Formula; Symmetry; Theory; Result; experiment
Ca₃AgCdAs₂Te₂; #160; r2SCAN; "shear modulus 24 GPa; Young's modulus 62 GPa"; -
KY14Zr7Ni14Si14Cl14; P-3; r2SCAN+rVV10; volume 21.6 Å³/atom; -
silicon carbide (SiC); #156; r2SCAN; volume 10.5 Å³/atom; SiC (24-layer polytype, R3m): volume = 10.37 Å³/atom (diffraction)
KCuC₂; #123; r2SCAN; net moment 0.00 μB/atom; -
Ti₄CuAu₃; #25; PBEsol; volume 15.7 Å³/atom; -
AgAu₂Al₃O₆; #63; r2SCAN; energy of formation -2.13 eV/atom; -
LaPt₃Se₄; #223; LDA; "shear modulus 27 GPa; Young's modulus 75 GPa"; -
PtRhO₄; #10; r2SCAN; volume 10.6 Å³/atom; -